Computed values

Fe2Rh5Si in Pbam, orthorhombic by r²SCAN -> ΔH_f -0.41 eV per atom
TlTi8Nb8Sb7O48 in P1, triclinic, (110) facet by r²SCAN -> surface energy 0.87 J/m^2
cobalt carbonate (CoCO3) in R-3c, rhombohedral by r²SCAN+U -> volume per atom 9.4 Å³/atom; vs lab value: volume = 9.39 Å³/atom (diffraction)
bismuth oxytelluride (Bi2O2Te) in I4/mmm, tetragonal by HSE -> ΔH_f -0.82 eV per atom